First-principles data

alpha-MnO4S was studied in HSE03, where its net magnetic moment μ equals 0.83 Bohr magnetons per atom.
CaLa2TiO6 (space group P21/c) (-1.5% uniaxial strain along [010]) was studied in DFT (LDA), where its volume per atom equals 13.0 Å3/atom.
HfSe2 (space group P21/c) was studied in PET-MAD-S 1.6 (machine-learned potential) (remark: doubtful: it includes the strain energy of another functional's geometry), where its E_form equals -1.39 eV per atom.
wurtzite AlP (+1% uniaxial strain along [1-100]) was studied in DFT-PBE, where its strain energy per atom equals 0.806 meV atom⁻¹ and its tension-positive uniaxial stress equals 1.240 GPa.
A nanosheet of Pt4Se10Sn (+3% biaxial strain in its plane) was studied in DFT-PBE, where its theoretical band gap equals 1.16 eV.
Within GW (G0W0@LDA), CuAu-type GaInP2 is found to have a theoretical smallest valence-to-conduction band gap at the same k-point of 1.509 eV. When GaInP2 (alloy, F-43m) is measured, the band gap is 1.9 eV (295 K).
Within DFT-PBE, C5Nb2Ta3 (space group C2/m, monoclinic) is found to have a crystallographic density D_x of 11.65 g/cm^3, a mean nearest-neighbour distance of 2.232 angstrom, a cell length a of 10.03 angstrom, a lattice parameter b of 4.473 angstrom, a cell length c of 7.090 angstrom and a conventional unit-cell parameter β of 135.0 °.
CrMoN2 (space group Pmm2, orthorhombic) was studied in DFT-PBEsol, where its mean density of states in a window of roughly ±0.2 eV centred on E_F equals 0.614 states/eV per atom, its average Fermi velocity equals 3.605 10⁵ m/s, its G_Hill equals 200.2 GPa, its aggregate Young's modulus Y (VRH) equals 509.6 GPa, its ν_VRH equals 0.273 and its longitudinal sound velocity v_l (polycrystalline) equals 8.848 km s⁻¹.